- Ta5VCN5 (P3m1, trigonal): TM density of states within about 0.4 eV of the Fermi level 0.299 states/eV per atom
- RhMn3Te8 (R-3m), sheet, 1 layer: MACE-MPA-0 (machine-learned potential) (remark: doubtful: it includes the strain energy of another functional's geometry) energy of formation -0.3 eV per atom
- hexagonal GaTe, P_Te defect, 1 in 16: HSE06+D3(BJ) computed widest gap near the Fermi level 0.511 eV, computed gap between filled and empty levels 0.000 eV [observed: GaTe (P63/mmc): smallest direct gap 1.45 eV (film, optical transmission)]
- NbW3CoNi3Ge4 (Pm): r2SCAN volume 14 Å³ per atom
- InAl4Sb5 (I-4m2), (100) surface, 8.8 Å film: MGGAC ionization potential 5.4 eV
- Zr4GaGe7 (C2): HSE06 density of states within about 0.4 eV of the Fermi level 0.193 states/eV per atom
- (1 0 0)-oriented WSnF5 surface (C2/c, monoclinic), 8.4 Å film: LDA (remark: doubtful: it includes the strain energy of another functional's geometry) surface energy 0.0 J/m²
- (0 0 1)-oriented CrSbS3 surface (Pnma, orthorhombic), 6.3 Å film: mBEEF (remark: doubtful: it includes the strain energy of another functional's geometry) surface energy 0.1 J/m²
- Ga3Al3NAs5 (Pm, monoclinic), V_Ga[0] defect (site 3 of 3), 24-atom cell: r2SCAN-L density of states within about 0.4 eV of the Fermi level 0.332 states/eV per atom
- HfZrRuRh (F-43m, cubic), Zr_Hf[0] defect, 32-atom cell: HSE06 density of states within about 0.4 eV of the Fermi level 0.648 states/eV per atom
- SrRhZnIn (R3m): r2SCAN+SOC density of states within about 0.4 eV of the Fermi level 0.514 states/eV per atom
- Nb3MoS7Se (R3m), neutral Se interstitial, 36-atom cell: r2SCAN+rVV10 (remark: doubtful: the cells may differ in a second way, such as a distortion that only some of them made, so their differences needn't come from the stated change) largest shift of a host atom 1.456 Å
- (0 1 0)-oriented Ca2Cu2Ga surface (C2/c, monoclinic), 11.1 Å film: HSE06 work function 3.1 eV
- Si6GeSn5 (Cm, monoclinic), Bi_Sn defect (site 3 of 5), 1 in 15: HSE06 density of states within about 0.4 eV of the Fermi level 0.129 states/eV per atom
- (1 1 0)-oriented Ti4RhPd surface (P4/mmm, tetragonal), 8.6 Å film: HSE06 work function 4.1 eV
- hP16-WB3 (P6_3/mmc, hexagonal), V_W[0] defect (site 2 of 2), 48-atom cell: r2SCAN mean outward shift of the defect site's first shell of neighbours -0.022 Å, largest shift of a host atom 0.035 Å